Simulation summary

| Crystal | Space group | System | experiment | Theory | Remark | Result |
|---|---|---|---|---|---|---|
| BC8 germanium(110) surface | - | d_slab = 7.5 Å, hydrogen termination | - | DFT-PBE | - | z_max − z_min of the non-H nuclei in the slab 7.119 Å; closest contact distance among atoms other than hydrogen 2.430 Å |
| rutile-type tungsten dioxide | - | - | - | DFT-PBEsol | - | density of states within about 0.2 eV of the Fermi energy 0.282 states/eV per atom |
| WTaO4 | Cmmm, no. 65 | Br_O center (next to 2 Ta and 1 W), 6.25% Br-doped | - | DFT-PBEsol | doubtful: a reported test of magnetic order or of stability may not show what is said of it | density of states within about 0.4 eV of the Fermi energy 0.498 states/eV per atom |
| alpha-tungsten trioxide | P4/nmm, no. 129 | - | WO3 (P21/c): formation enthalpy -842.9 kJ/mol | DFT-PBE | - | enthalpy of formation -2.16 eV/atom |